Simulation summary

Task: estimate the HISS+SOC result for the (100) surface of Mg2HgZnS4 (I-42m) (8.5 Å film).
Answer: computed minimum direct band gap 3.028 eV

Q: What does HSE06 give for trigonal Cs3Bi2Cl9 (P321, No. 150)?
A: The computed minimum direct band gap is 3.896 eV.
In experiments on Cs3Bi2Cl9 (Pnma), the smallest direct gap is 4.42 eV (295 K, continuum onset).

Task: estimate the HSE03 result for monoclinic MgHgSe2 (010) (Cm, No. 8) (t_film = 8.6 Å).
Answer: computed minimum direct band gap 2.118 eV

Task: estimate the HSEsol result for orthorhombic CdZnO2 (010) (Cmc21, No. 36) (t_film = 12.6 Å).
Answer: computed minimum direct band gap 1.236 eV

Task: estimate the HSE06 result for rhombohedral CdAlAsSe (11-20) (R3m, No. 160) (t_film = 8.2 Å).
Answer: computed minimum direct band gap 2.471 eV

Task: estimate the HSE06 result for orthorhombic KNaPdS2 (010) (Cmc21, No. 36) (t_film = 16.5 Å).
Answer: computed minimum direct band gap 1.769 eV

Task: estimate the r2SCAN result for rhombohedral CaHgI2 (11-20) (R-3m, No. 166) (t_film = 6.6 Å).
Answer: computed minimum direct band gap 3.650 eV

Task: estimate the PBEsol result for the (100) surface of CdHg2Zn2Se5 (I-4m2) (8.3 Å film).
Answer: computed minimum direct band gap 0.935 eV